First-principles data

At the PBE+D3(BJ) level, NbW3S8 (space group Pmm2) ((010) biaxial strain, ε∥ = +1%, ε⊥ = 0) shows an average distance from each atom to its closest neighbor of 2.419 Å, a smallest first-neighbour distance of sulfur of 2.408 Å and a longest S–X distance (X = first-shell neighbor) of 2.460 Å.
According to PBEsol, SnGeO4 (space group P-421m) (+3.38% shear strain between [100] and [001]) has an average distance from each atom to its closest neighbor of 1.924 Å, a smallest first-neighbour distance of germanium of 1.888 Å and a longest Ge–X distance (X = first-shell neighbor) of 1.951 Å.
At the r2SCAN level, Ta4NbCr3C4 (space group Pm) (+1.8% shear strain between [001] and [010]) shows an average distance from each atom to its closest neighbor of 2.059 Å, a smallest first-neighbour distance of chromium of 1.998 Å and a longest Cr–X distance (X = first-shell neighbor) of 2.043 Å.
In the lab, CdSe (F-43m) shows a = 6.05 Å (cubic, 300 K). According to PBEsol, zinc-blende CdSe (space group F-43m) has an average distance from each atom to its closest neighbor of 2.631 Å, a lattice parameter a of 6.076 Å and an average of the 4 shortest interatomic distances from the Cd site of 2.631 Å.
According to PBEsol, GeSb2Se4 (space group R-3m) (+3.38% shear strain between [11-20] and [0001]) has an average distance from each atom to its closest neighbor of 2.733 Å, a smallest first-neighbour distance of antimony of 2.785 Å and a longest Sb–X distance (X = first-shell neighbor) of 2.828 Å.
According to r2SCAN, Na2Zn2O3 (space group P43212) (+2% biaxial strain in the (100) plane, other dimensions held) has an average distance from each atom to its closest neighbor of 2.064 Å, a smallest first-neighbour distance of sodium of 2.341 Å and a longest Na–X distance (X = first-shell neighbor) of 2.555 Å.
According to PBEsol, a two-dimensional crystal of ordered AlSe0.5S0.5 (biaxial in-plane strain ε = -0.75%) has an average distance from each atom to its closest neighbor of 2.375 Å, a thickness t measured between outermost atomic centres of 4.871 Å, a smallest first-neighbour distance of sulfur of 2.331 Å and a longest S–X distance (X = first-shell neighbor) of 2.331 Å.
At the PBE level, InGaAl2N4 (space group Cm) (+4.5% uniaxial strain along [001], other dimensions held) shows an average distance from each atom to its closest neighbor of 1.965 Å, a smallest first-neighbour distance of gallium of 1.940 Å and a longest Ga–X distance (X = first-shell neighbor) of 2.120 Å.
According to r2SCAN, Ru2CoNiSi8 (space group Cm) (-3% [001] uniaxial strain, lateral dimensions fixed) has an average distance from each atom to its closest neighbor of 2.274 Å, a smallest first-neighbour distance of nickel of 2.251 Å and a longest Ni–X distance (X = first-shell neighbor) of 2.368 Å.
At the PBE level, Ca3SiGe5 (space group R3) ((0001) biaxial strain, ε∥ = -2.4%, ε⊥ = 0) shows an average distance from each atom to its closest neighbor of 2.649 Å, a smallest first-neighbour distance of germanium of 2.446 Å and a longest Ge–X distance (X = first-shell neighbor) of 2.523 Å.
According to PBEsol, a two-dimensional crystal of tantalum disulphide (biaxial in-plane strain ε = +2%) has an average distance from each atom to its closest neighbor of 2.478 Å, a thickness t measured between outermost atomic centres of 3.079 Å, a smallest first-neighbour distance of sulfur of 2.478 Å and a longest S–X distance (X = first-shell neighbor) of 2.478 Å.
At the PBE level, a two-dimensional crystal of ordered In0.5Ga0.5S0.5Se0.5 (uniaxial ΔL/L0 = +2.4% along the in-plane direction orthogonal to a shortest lattice vector) shows an average distance from each atom to its closest neighbor of 2.533 Å, a thickness t measured between outermost atomic centres of 5.012 Å, a smallest first-neighbour distance of sulfur of 2.438 Å, a longest S–X distance (X = first-shell neighbor) of 2.470 Å and a resulting in-plane strain in the transverse direction of -0.539 %.
In the lab, BaO2 (I4/mmm) shows a = 3.811, c = 6.822 Å (diffraction). At the r2SCAN level, CaC2-type barium dioxide (remark: doubtful) shows an average distance from each atom to its closest neighbor of 1.883 Å, a length of lattice vector c of 6.858 Å and an average of the 10 shortest interatomic distances from the Ba site of 2.773 Å.
At the PBE level, WV3O8 (space group Pmmm) (+2.25% shear strain between [010] and [001]) shows an average distance from each atom to its closest neighbor of 1.945 Å, a smallest first-neighbour distance of tungsten of 1.926 Å and a longest W–X distance (X = first-shell neighbor) of 1.995 Å.
At the PBEsol level, ordered Ge1.5Si1.5N4 (space group C2) ((001) biaxial strain, ε∥ = +1.6%, ε⊥ = 0) shows an average distance from each atom to its closest neighbor of 1.779 Å, a smallest first-neighbour distance of nitrogen of 1.742 Å and a longest N–X distance (X = first-shell neighbor) of 1.885 Å.
According to PBEsol, CaPd2 (space group Fd-3m) (same cell size and shape as BaPd2) has an average distance from each atom to its closest neighbor of 2.971 Å and an average of the 16 shortest interatomic distances from the Ca site of 3.331 Å.